Computed values

Ir1 Si1 Tb1(201) slab [Pnma] by DFT (PBEsol) → WF 3.59 eV
Cu2 Mn1 Se8 Ti3 [R3̄m] by r2SCAN meta-GGA → calculated Eg 0.00 eV
Ga1 Sc1 Te3 [Pnma] by G0W0 with spin-orbit coupling → calculated Eg 1.48 eV
Fe1 Ge2 Mn4 Ra1 Sb1 [P4/mmm] by r2SCAN meta-GGA → atomic volume 20.6 Å^3/atom
Ag2 Ba3 O5 Te2 Y2 [Cmc2₁] by TASK → calculated offset of the lowest direct gap above the band gap from the TASK meta-GGA 0.00 eV
O6 Sr3 W1 [R3̄] by r²SCANh → formation energy from the elements -2.95 eV atom⁻¹
Hf2 S6 Th1 [P3̄1m] by DD-RSH-CAM with spin-orbit coupling → calculated Eg 2.82 eV
Cu5 K1 Na2 Sc4 Sn5 [P3m1] by r²SCAN+rVV10 → calculated Eg 0.00 eV
Cs1 K2 Se4 Ta1 [Ama2] by r²SCAN+rVV10 → atomic volume 36.3 Å^3/atom
K2 Mg1 Sn1 [P2₁/m], non-spin-polarized by r2SCAN meta-GGA → formation energy from the elements -0.25 eV atom⁻¹
Be2B2O5 [Cmc21] by HSE06 hybrid DFT → calculated Eg 9.56 eV
Ag16 Cd7 I2 Mn2 S6 Sn7 Te24 [Cm] by r²SCAN+rVV10 → atomic volume 31.2 Å^3/atom
Al2 Li1 N6 Ta1 W2 [Cmc2₁] by a fit to the RPA's screening (on r²SCAN's bands) → range-separation parameter 1.44 Å⁻¹
Er2RhSi3 [P63/mmc], (11-22) surface by r²SCAN+rVV10 → surface energy per unit area 1.75 J/m²
Al2 Fe1 Ga1 Mn2 [P4/mmm] by r2SCAN meta-GGA → atomic volume 13.6 Å^3/atom
Hf1 Sc1 Zn4 [F4̄3m] by r2SCAN meta-GGA → maximum local magnetic moment 0.52 μ_B, saturation magnetic polarisation Js 0.21 T, unsigned degree of spin polarisation at EF 38 %, FM stabilisation energy against the most favourable competing order 25 meV per magnetic atom
Si5O(AsO4)6 [R-3] by HSE06 hybrid DFT → calculated Eg 5.86 eV
O5 Si1 Tl2 [C2/c] by r2SCAN meta-GGA → volumetric mass density 7.89 g/cm3, energy above the convex hull of competing phases 23 meV atom⁻¹, cohesive energy Ec 4.48 eV atom⁻¹
Co2 La4 Li1 Na1 O12 [R3̄] by r2SCAN meta-GGA → total magnetic moment per atom 0.20 μB/atom
ordered GeTe₀.₅Se₀.₅ [R3m] by r²SCAN+rVV10 → K0 39 GPa; vs observed: GeTe0.5Se0.5 (alloy, R3m): bulk modulus = 43 GPa (synchrotron powder XRD in a diamond anvil cell)
B8 Ni17(331) slab [Fm3̄m], non-spin-polarized by r2SCAN meta-GGA → surface energy per unit area 2.12 J/m²
Cd1 Mg1 O4 Pt1 [P4₁22] by r2SCAN meta-GGA → atomic volume 12.1 Å^3/atom
Zn₂SiO₄-IV by r2SCAN meta-GGA → modulus of rigidity (G) 45 GPa, Young's modulus of elasticity 121 GPa
B2 Nb2 Si1 [Pmmn] by DFT (PBEsol) → formation energy from the elements -0.75 eV atom⁻¹